First-principles data

Crystal & Space group & measured & Functional & Remark & Result \\
\hline
beta-nickel monoaluminide & - & shear modulus = 70 GPa (single crystal, aggregate average of measured single-crystal constants), Young's modulus = 184 GPa (single crystal, aggregate average of measured single-crystal constants), Poisson's ratio = 0.318 (ultrasonic pulse-echo), C11 = 204.6 GPa (single crystal), C12 = 143.2 GPa (B2) & revTPSS & - & shear modulus of a randomly oriented polycrystal 81.1 GPa; tensile modulus (isotropic) 211 GPa; Poisson's ratio (polycrystalline average) 0.302; C11 229 GPa; C12 152 GPa; C13 152 GPa \\
C15 TaV₂ & - & shear modulus = 47.8 GPa (10 K, resonant ultrasound spectroscopy), Poisson's ratio = 0.375 (300 K, resonant ultrasound spectroscopy); TaV2 (alloy, Im-3m): Young's modulus = 143.8 GPa (295 K, resonant ultrasound spectroscopy) & RPBE & - & shear modulus of a randomly oriented polycrystal 33.0 GPa; tensile modulus (isotropic) 93.4 GPa; Poisson's ratio (polycrystalline average) 0.417; C11 244 GPa; C12 159 GPa; C13 159 GPa \\
rhombohedral elemental antimony & - & shear modulus = 19.6 GPa (A7), Young's modulus = 77.9 GPa (as-cast), Poisson's ratio = 0.25 (α-As type), C11 = 99.4 GPa (single crystal, 298 K), C12 = 34.5 GPa (single crystal, 295 K), C13 = 26.15 GPa (trigonal, single crystal) & r2SCAN+D3 & - & shear modulus of a randomly oriented polycrystal 29.3 GPa; tensile modulus (isotropic) 70.6 GPa; Poisson's ratio (polycrystalline average) 0.205; C11 105 GPa; C12 25.3 GPa; C13 22.7 GPa \\
scheelite lithium gadolinium tetrafluoride & - & - & PBEsol & - & shear modulus of a randomly oriented polycrystal 30.4 GPa; tensile modulus (isotropic) 81.1 GPa; Poisson's ratio (polycrystalline average) 0.332; C11 113 GPa; C12 53.9 GPa; C13 62.1 GPa \\
elemental erbium & P6₃/mmc & shear modulus = 28.3 GPa (CRC handbook value), Young's modulus = 74.75 GPa, Poisson's ratio = 0.24 (298 K), C11 = 86.34 GPa (hexagonal, single crystal, 298 K), C12 = 29.4 GPa (single crystal), C13 = 22.6 GPa (single crystal) & BLYP & - & shear modulus of a randomly oriented polycrystal 27.0 GPa; tensile modulus (isotropic) 67.0 GPa; Poisson's ratio (polycrystalline average) 0.238; C11 78.0 GPa; C12 24.3 GPa; C13 24.0 GPa \\
otavite (CdCO3) & R-3c & - & BLYP & - & shear modulus of a randomly oriented polycrystal 30.7 GPa; tensile modulus (isotropic) 82.0 GPa; Poisson's ratio (polycrystalline average) 0.336; C11 153 GPa; C12 77.0 GPa; C13 59.2 GPa \\
praseodymium orthoaluminate & R3̄c & - & HSE06 & - & shear modulus of a randomly oriented polycrystal 125 GPa; tensile modulus (isotropic) 311 GPa; Poisson's ratio (polycrystalline average) 0.246; C11 371 GPa; C12 136 GPa; C13 98.4 GPa \\
2H-molybdenum(IV) selenide & - & C11 = 191 GPa (single crystal, micro-Brillouin light scattering), C12 = 49 GPa (single crystal, micro-Brillouin light scattering) & PBEsol & - & shear modulus of a randomly oriented polycrystal 31.8 GPa; tensile modulus (isotropic) 75.5 GPa; Poisson's ratio (polycrystalline average) 0.188; C11 182 GPa; C12 40.3 GPa; C13 7.1 GPa \\
body-centered cubic elemental sodium & - & shear modulus = 2.53 GPa, Young's modulus = 6.8 GPa (bcc), Poisson's ratio = 0.34 (bcc, 298 K, annealed), C11 = 7.69 GPa (bcc, single crystal, 299 K), C12 = 6.22 GPa (bcc, single crystal) & r2SCAN+D3 & - & shear modulus of a randomly oriented polycrystal 3.12 GPa; tensile modulus (isotropic) 8.31 GPa; Poisson's ratio (polycrystalline average) 0.332; C11 9.4 GPa; C12 7.6 GPa; C13 7.6 GPa \\
MgCr2O4 & Cmcm & - & rev-vdW-DF2 & - & shear modulus of a randomly oriented polycrystal 99.7 GPa; tensile modulus (isotropic) 255 GPa; Poisson's ratio (polycrystalline average) 0.279; C11 346 GPa; C12 116 GPa; C13 73.5 GPa \\
terbium(III) phosphate & I4₁/amd & - & RPBE & - & shear modulus of a randomly oriented polycrystal 54.1 GPa; tensile modulus (isotropic) 141 GPa; Poisson's ratio (polycrystalline average) 0.299; C11 203 GPa; C12 22.7 GPa; C13 83.6 GPa \\
L12 NbRh₃ & - & - & r2SCAN+D3 & - & shear modulus of a randomly oriented polycrystal 166 GPa; tensile modulus (isotropic) 416 GPa; Poisson's ratio (polycrystalline average) 0.256; C11 448 GPa; C12 203 GPa; C13 203 GPa \\
calcite-type iron(II) carbonate & - & shear modulus = 51 GPa (siderite, isotropic polycrystal average), Poisson's ratio = 0.32 (siderite), C11 = 229 GPa (by Brillouin spectroscopy), C12 = 112 GPa (by Brillouin spectroscopy), C13 = 75 GPa (by Brillouin spectroscopy); FeCO3 (siderite, R-3c): Young's modulus = 125 GPa (film, 298 K, average, polycrystalline corrosion scale grown on carbon steel, Vickers micro-indentation) & r2SCAN+D3 & D3 may have made this false & shear modulus of a randomly oriented polycrystal 49.7 GPa; tensile modulus (isotropic) 132 GPa; Poisson's ratio (polycrystalline average) 0.330; C11 238 GPa; C12 122 GPa; C13 86.3 GPa \\
theta-CuAl2 & I4/mcm & shear modulus = 41.4 GPa (4.2 K, ultrasonic pulse-echo), Young's modulus = 110 GPa, Poisson's ratio = 0.34 (4.2 K, ultrasonic pulse-echo) & AM05 & - & shear modulus of a randomly oriented polycrystal 45.7 GPa; tensile modulus (isotropic) 121 GPa; Poisson's ratio (polycrystalline average) 0.319; C11 191 GPa; C12 75.1 GPa; C13 63.7 GPa \\
AlB2-type zirconium boride & P6/mmm & shear modulus = 220 GPa (ceramic), Young's modulus = 500 GPa (ceramic, 298 K, hot-pressed, transverse direction, some anisotropy, pulse-echo), Poisson's ratio = 0.15 (hexagonal), C11 = 567.8 GPa (single crystal, 300 K), C12 = 57 GPa (hexagonal), C13 = 120.5 GPa (single crystal, 300 K) & HSE06+D3 & - & shear modulus of a randomly oriented polycrystal 275 GPa; tensile modulus (isotropic) 614 GPa; Poisson's ratio (polycrystalline average) 0.119; C11 648 GPa; C12 51.4 GPa; C13 130 GPa \\
alpha-spodumene (LiAlSi₂O₆) & - & shear modulus = 72 GPa (spodumene, single crystal, 298 K, isotropic aggregate value), Poisson's ratio = 0.26 (spodumene, isotropic Voigt-Reuss-Hill average from single-crystal elastic constants); LiAlSi2O6 (keatite type, P41212): Young's modulus = 118 GPa (ceramic) & r2SCAN+rVV10 & - & shear modulus of a randomly oriented polycrystal 87.0 GPa; tensile modulus (isotropic) 219 GPa; Poisson's ratio (polycrystalline average) 0.258; C11 235 GPa; C12 100 GPa; C13 108 GPa \\
ilmenite (iron titanium trioxide) & - & - & AM05 & - & shear modulus of a randomly oriented polycrystal 65.8 GPa; tensile modulus (isotropic) 178 GPa; Poisson's ratio (polycrystalline average) 0.350; C11 324 GPa; C12 170 GPa; C13 134 GPa \\
wurtzite cuprous hydride & - & - & rVV10 & - & shear modulus of a randomly oriented polycrystal 29.8 GPa; tensile modulus (isotropic) 81.6 GPa; Poisson's ratio (polycrystalline average) 0.369; C11 144 GPa; C12 83.5 GPa; C13 83.7 GPa \\
dimorphite (tetraarsenic trisulfide) & - & - & optB86b-vdW & - & shear modulus of a randomly oriented polycrystal 5.96 GPa; tensile modulus (isotropic) 15.1 GPa; Poisson's ratio (polycrystalline average) 0.263; C11 18.1 GPa; C12 7.5 GPa; C13 6.7 GPa \\
cubic rubidium calcium trifluoride & - & shear modulus = 27.28 GPa (perovskite, 298 K, Hill average of measured single-crystal constants, ultrasonic pulse) & r²SCAN & - & shear modulus of a randomly oriented polycrystal 29.9 GPa; tensile modulus (isotropic) 76.0 GPa; C11 122 GPa; C12 21.9 GPa; C13 21.9 GPa; C33 122 GPa \\
rocksalt strontium monotelluride & - & - & optB88-vdW & - & shear modulus of a randomly oriented polycrystal 22.1 GPa; tensile modulus (isotropic) 54.8 GPa; Poisson's ratio (polycrystalline average) 0.241; C11 85.4 GPa; C12 10.3 GPa; C13 10.3 GPa \\
dipotassium tetracyanozincate & Fd3̄m & - & r2SCAN+rVV10 & - & shear modulus of a randomly oriented polycrystal 3.79 GPa; tensile modulus (isotropic) 10.7 GPa; Poisson's ratio (polycrystalline average) 0.414; C11 27.8 GPa; C12 17.1 GPa; C13 17.1 GPa \\
triiron silicide & Fm3̄m & shear modulus = 88 GPa (experimental value quoted from Rausch and Kayser), Young's modulus = 228 GPa (experimental value quoted from Rausch and Kayser), C11 = 232 GPa (single crystal, 293 K, ultrasonic), C12 = 156 GPa (single crystal, 293 K, ultrasonic) & rev-vdW-DF2 & - & shear modulus of a randomly oriented polycrystal 102 GPa; tensile modulus (isotropic) 266 GPa; Poisson's ratio (polycrystalline average) 0.304; C11 304 GPa; C12 187 GPa; C13 187 GPa \\
cubic perovskite TlMnCl3 & Pm-3m & - & vdW-DF-cx & - & shear modulus of a randomly oriented polycrystal 19.3 GPa; tensile modulus (isotropic) 49.6 GPa; Poisson's ratio (polycrystalline average) 0.287; C11 67.5 GPa; C12 24.3 GPa; C13 24.3 GPa \\
zirconium dodecaboride & Fm3̄m & C11 = 443 GPa (low-temperature measurement), C12 = 129 GPa (low-temperature measurement) & revTPSS & - & shear modulus of a randomly oriented polycrystal 212 GPa; tensile modulus (isotropic) 492 GPa; Poisson's ratio (polycrystalline average) 0.159; C11 447 GPa; C12 138 GPa; C13 138 GPa \\
fcc elemental rhodium & - & shear modulus = 149 GPa, Young's modulus = 379 GPa (293 K, low reliability), Poisson's ratio = 0.26 (polycrystal, 295 K), C11 = 413 GPa (single crystal), C12 = 194 GPa (fcc, 300 K) & B3LYP & - & shear modulus of a randomly oriented polycrystal 139 GPa; tensile modulus (isotropic) 352 GPa; Poisson's ratio (polycrystalline average) 0.264; C11 401 GPa; C12 173 GPa; C13 173 GPa \\
CoCO3 & R-3c & - & HSE06+D3 & D3 may have made this false & shear modulus of a randomly oriented polycrystal 63.9 GPa; tensile modulus (isotropic) 166 GPa; Poisson's ratio (polycrystalline average) 0.297; C11 275 GPa; C12 114 GPa; C13 84.0 GPa \\
spinel cadmium selenochromite & Fd3̄m & - & AM05 & - & shear modulus of a randomly oriented polycrystal 26.0 GPa; tensile modulus (isotropic) 69.6 GPa; Poisson's ratio (polycrystalline average) 0.339; C11 95.7 GPa; C12 60.1 GPa; C13 60.1 GPa \\
Cr3Si & Pm-3n & shear modulus = 137 GPa, Young's modulus = 350 GPa, Poisson's ratio = 0.286, C11 = 416 GPa, C12 = 98.7 GPa & PBE+D3 & - & shear modulus of a randomly oriented polycrystal 168 GPa; tensile modulus (isotropic) 417 GPa; Poisson's ratio (polycrystalline average) 0.237; C11 521 GPa; C12 136 GPa; C13 136 GPa \\
Th3P4-type La₃S₄ & - & - & PBEsol & - & shear modulus of a randomly oriented polycrystal 37.5 GPa; tensile modulus (isotropic) 98.2 GPa; Poisson's ratio (polycrystalline average) 0.310; C11 138 GPa; C12 60.0 GPa; C13 60.0 GPa \\
wurtzite indium mononitride & - & C12 = 104 GPa (wurtzite, 300 K); InN (P63mc): C11 = 225 GPa (film, grazing-incidence inelastic x-ray scattering), C13 = 108 GPa (film, grazing-incidence inelastic x-ray scattering) & LAK & - & shear modulus of a randomly oriented polycrystal 63.1 GPa; tensile modulus (isotropic) 164 GPa; Poisson's ratio (polycrystalline average) 0.296; C11 232 GPa; C12 99.6 GPa; C13 80.0 GPa \\
diamond cubic elemental silicon & - & shear modulus = 63.7 GPa (300 K, sqrt(C44(C11-C12)/2) from single-crystal constants), Young's modulus = 160 GPa (300 K, nominal value), Poisson's ratio = 0.22 (298 K), C11 = 165.64 GPa (diamond, single crystal), C12 = 63 GPa (single crystal), C13 = 63.9 GPa (single crystal, literature standard; sample axes, axes 1 and 2 not cube axes) & r²SCAN & - & shear modulus of a randomly oriented polycrystal 69.2 GPa; tensile modulus (isotropic) 168 GPa; Poisson's ratio (polycrystalline average) 0.212; C11 169 GPa; C12 61.6 GPa; C13 61.6 GPa \\